According to r²SCAN+D4, Bi2MnTe4 (#166) has an atomic volume of 32.2 Å³/atom. In the lab, it shows a volume of 31.69 Å³/atom (diffraction).